Calculated properties

Li2NbOsO6 [R3], -0.8% biaxial strain in the (0001) plane by r²SCAN => calculated E_gap 0.23 eV
cubic BaTiO3 [No. 221] by revTPSS => calculated E_gap 1.81 eV [measured: band gap = 3.41 eV (thermal gap from high-temperature equilibrium conductivity (above 600 C), conductivity minimum vs PO2)]
CdHgSTe [No. 156], -1% biaxial strain in the (0001) plane by HSE06 => calculated E_gap 0.00 eV
Al4N3F3 [C2], -1% biaxial strain in the (001) plane by HSE06@PBE => calculated E_gap 4.34 eV
β-Sn3N4 by RPBE+D3 => calculated E_gap 0.21 eV [measured: Sn3N4 (Fd-3m): band gap = 1.6 eV (powder, soft X-ray absorption and emission spectroscopy)]
SrCaTiSnO6 [No. 47], at 10 GPa by HSE06 => calculated E_gap 4.68 eV
Al4PAs3 [Pmm2] by GGA-PBE => calculated E_gap 1.31 eV
FeRu [P4/mmm], +1% uniaxial strain along [100] by GGA-PBE (remark: doubtful) => calculated E_gap 0.00 eV